Simulation summary

Within PET-OMat-S (machine-learned potential), Cu2GeSeTe2 (Cmc21) is found to have a Hill-averaged shear modulus G$_H$ of 18.06 GPa, a Young's modulus (Voigt–Reuss–Hill average) of 48.53 GPa, an isotropic Poisson ratio (VRH) of 0.344, a longitudinal sound speed in the polycrystalline material of 3.636 km/s, a speed of sound (shear waves, polycrystal) of 1.775 km/s and a Θ$_D$ (elastic) of 201.0 K.
Ta$_3$WNi$_2$ (Fmm2) was studied in r²SCAN, where its near-Fermi-level density of states (DOS, window half-width ≈ 0.4 eV) equals 0.800 states/eV per atom, its maximum phonon frequency at Γ (simulation cell) equals 353.1 cm⁻¹ and its energy relative to the composition-weighted average of W$_2$Ni and Ta$_2$Ni in their I4/mcm forms equals -13.49 meV per atom.
Within PBEsol, Ba2ZrPbO6 (Fm-3m) is found to have a CBM effective mass of 0.37 m₀.
BaCuAl$_6$ (P4/mmm) was studied in HSE06 (remark: doubtful: it includes the strain energy of another functional's geometry), where its formation energy per atom equals -0.2 eV/atom.
L12-ordered Au$_3$Cu was studied in HISS, where its calculated VBM–CBM gap equals 0.0 eV. In experiments on it, the band gap is 0 eV (ordered L1_2, metallic, no gap).
TiAuGa (F-43m) was studied in PBEsol, where its Hill-averaged shear modulus G$_H$ equals 49.71 GPa, its Young's modulus (Voigt–Reuss–Hill average) equals 132.5 GPa, its stiffness matrix element C11 equals 172.1 GPa, its stiffness matrix element C12 equals 112.4 GPa and its stiffness matrix element C44 equals 69.94 GPa.
Within PBEsol, MgBeAsH (P3m1) (on the lattice of MgBePH) (remark: without LO-TO splitting) is found to have a maximum zone-center phonon frequency (no LO-TO splitting) of 1577 cm⁻¹.
LiZrRhSi (F$\bar{4}$3m) was studied in r²SCAN, where its crystallographic density D$_x$ equals 6.513 g/cc, its mean nearest-neighbour (NN) spacing equals 2.667 Å, its a equals 6.160 Å and its average distance from the Si site to its 8 nearest neighbors equals 2.667 Å.
Mo$_4$WRu (P4/mmm) was studied in OFR2, where its near-Fermi-level density of states (DOS, window half-width ≈ 0.2 eV) equals 0.986 states/eV per atom.
Within AM05+U, Fr$_2$Mn$_2$BrCl$_5$ (Amm2) (+1.6% axial strain in the [100] direction) (remark: not the ground state) is found to have a magnetic moment of 1.0 μB per atom.
ScAuAg (I4mm) (ε = +2% along [110], all other strain components zero) was studied in OFR2, where its near-Fermi-level density of states (DOS, window half-width ≈ 0.2 eV) equals 0.370 states/eV per atom, its average band velocity magnitude at E$_F$ equals 5.483 10⁵ m/s, its strain-induced change in total energy equals 4.599 meV per atom and its uniaxial stress (tension positive) equals 4.122 GPa.
Within HSE06, SrScAs (P4/nmm) is found to have a calculated VBM–CBM gap of 0.0 eV.
Within r²SCAN+D3(BJ)-ATM, ScTiN (P$\bar{6}$m2) (constrained to the ScZrN lattice) is found to have a near-Fermi-level density of states (DOS, window half-width ≈ 0.2 eV) of 0.555 states/eV per atom.
AuS (C2/m) (biaxial ε$_∥$ = -0.75%, (100) plane) was studied in LDA (remark: doubtful: it relaxed to a cell whose proportions differ from the given one's by over 8%), where its strain-induced change in total energy equals 0.501 meV per atom and its mean in-plane stress σ$_∥$ (positive = tensile) equals -0.519 GPa.
In$_5$GaAs$_2$Sb$_4$ (Cm) was studied in r²SCAN, where its volume equals 32 Å³ per atom.
Pd$_3$Cu$_2$Ge (Cmmm) (-3% axial strain in the [010] direction) was studied in PET-MAD-S 1.6 (machine-learned potential), where its lowest zone-center optical phonon frequency (negative if imaginary) equals 90.44 cm⁻¹.
Within B3PW91, Al2BAs3 (P3m1) (+3% biaxial strain in the (0001) plane, other dimensions held) is found to have a calculated VBM–CBM gap of 1.3 eV.
Mg$_2$STe (R3m) (biaxial ε$_∥$ = +1.5%, (0001) plane) was studied in PBEsol, where its strain-induced change in total energy equals 2.918 meV per atom and its mean in-plane stress σ$_∥$ (positive = tensile) equals 1.128 GPa.
MgHgS2 (C2/m) (on the lattice of MgHgSe2) was studied in GW (G0W0 from PBEsol), where its calculated VBM–CBM gap equals 2.6 eV.
In$_5$P$_2$As$_3$ (I$\bar{4}$m2) was studied in MACE-MPA-0 (machine-learned potential), where its stiffness matrix element C44 equals 33.46 GPa, its isotropic Poisson ratio (VRH) equals 0.322, its hardness (Vickers, empirical estimate) equals 3.595 GPa, its longitudinal sound speed in the polycrystalline material equals 4.248 km/s, its speed of sound (shear waves, polycrystal) equals 2.176 km/s and its Θ$_D$ (elastic) equals 237.8 K.
Hf$_4$Mo (R$\bar{3}$m) was studied in optB86b-vdW, where its near-Fermi-level density of states (DOS, window half-width ≈ 0.2 eV) equals 0.876 states/eV per atom.
NiTe (R$\bar{3}$m) (-1% axial strain in the [1$\bar{1}$00] direction) was studied in HSE12s+SOC, where its near-Fermi-level density of states (DOS, window half-width ≈ 0.2 eV) equals 0.528 states/eV per atom and its average band velocity magnitude at E$_F$ equals 6.410 10⁵ m/s.
Within PET-MAD-S 1.6+D3(BJ) (machine-learned potential), In$_3$Ga$_2$Al$_2$P$_7$ (I$\bar{4}$m2) is found to have a lowest zone-center optical phonon frequency (negative if imaginary) of 49.69 cm⁻¹, an average κ$_L$ at room temperature of 26.49 W/m·K, a phonon thermal conductivity κ$_{ph}$ in the plane normal to c at room temperature of 32.16 W/m·K and an orientation-averaged phonon thermal conductivity at room temperature for isotopically pure material of 26.82 W/m·K.
Within HSEsol, Cd$_2$Be$_3$S$_3$Se$_2$ (Imm2) is found to have a CBM effective mass of 0.23 m₀.
LuBi$_2$O$_4$Cl (P4/mmm) was studied in PET-OMat-S (machine-learned potential), where its lowest zone-center optical phonon frequency (negative if imaginary) equals 53.41 cm⁻¹.
Within PBEsol, SrPt$_2$Zn$_3$ (P6/mmm) is found to have a K$_0$ of 108 GPa.
CsRbTe$_2$ (Pmc2$_1$) (biaxial ε$_∥$ = +1%, (001) plane) was studied in r²SCAN (remark: without LO-TO splitting), where its maximum zone-center phonon frequency (no LO-TO splitting) equals 168 cm⁻¹.
Within PBEsol, CaAg2Sn (P4/mmm) is found to have a near-Fermi-level density of states (DOS, window half-width ≈ 0.2 eV) of 0.420 states/eV per atom, a Hill-averaged shear modulus G$_H$ of 26.19 GPa, a Young's modulus (Voigt–Reuss–Hill average) of 69.14 GPa, a stiffness matrix element C11 of 96.31 GPa, a stiffness matrix element C12 of 42.26 GPa and a stiffness matrix element C13 of 51.91 GPa.
BeZnCd$_4$Se$_6$ (Cm) was studied in PBEsol, where its lowest zone-center optical phonon frequency (negative if imaginary) equals 39.61 cm⁻¹.
Ni$_2$VPO$_7$ (Cm) was studied in HISS (remark: without LO-TO splitting), where its maximum zone-center phonon frequency (no LO-TO splitting) equals 1132 cm⁻¹.
Pb$_5$S$_4$Te (R$\bar{3}$m) was studied in r²SCAN, where its lowest zone-center optical phonon frequency (negative if imaginary) equals 12.08 cm⁻¹.
MnP-type NiSi (Pnma) was studied in PBEsol (remark: without LO-TO splitting), where its maximum zone-center phonon frequency (no LO-TO splitting) equals 413 cm⁻¹. In experiments on NiSi (Pnma), the highest zone-centre phonon is 398 cm⁻¹ (film, Raman scattering at room temperature).